Calculated properties

TM predicts that C2H4FNS [#2] (P = 3 GPa) (remark: doubtful: the k-points may have missed a band edge, or a crossing of bands) has a calculated E_g^dir of 3.043 eV.

DFT (r2SCAN) predicts that wurtzite GaSb [P63mc] has an elastic stiffness coefficient c33 of 123.1 GPa, an elastic stiffness coefficient c44 of 27.84 GPa, a Poisson's ratio from the Hill-averaged bulk and shear moduli of 0.244, an estimated Vickers hardness (empirical correlation) of 5.005 GPa, a longitudinal sound speed in the polycrystalline material of 4.214 km/s and a S-wave velocity of the polycrystalline material of 2.451 km/s. Experiment gives GaSb (F-43m) a Poisson's ratio of 0.248 (isotropic average of measured elastic constants), a microindentation hardness of 4.48 GPa, a longitudinal speed of sound of 4.3 km/s and a transverse speed of sound of 2.52 km/s.

DFT (r2SCAN) gives sodium octafluorotantalate [#15] (biaxially strained by +2% in the (100) plane, cell otherwise fixed) (remark: doubtful) an elastic strain energy of 2.195 meV/atom.

hybrid DFT (HSE06) gives AgLi2AcBi2 [#164] (remark: doubtful: it includes the strain energy of another functional's geometry) a formation energy from the elements of -0.7 eV per atom.

hybrid DFT (HSE06) predicts that Hg3ZnS4 [Amm2] (Imm2 order) has a theoretical density of 6.755 g/cm3, a mean nearest-neighbor separation of 2.462 Å, a lattice parameter a of 4.095 Å, a lattice parameter b of 8.212 Å and a unit cell dimension c of 11.63 Å.

DFT (r2SCAN) predicts that Sr3Ta2O8 [#166] (uniaxial strain ∥ [1-100]: +2%, transverse dimensions constant) has an average electron effective mass of 0.44 m0.

PET-OMat-S (machine-learned potential) predicts that Tl2LiMnH6 [#164] (remark: doubtful: it relaxed to a cell whose proportions differ from the given one's by over 8%) has a lowest ω_opt(Γ) (< 0 if imaginary) of 34.15 cm^-1.

hybrid DFT (HSE06) gives KRb5Au2Br4 [#12] a B_0 of 11 GPa.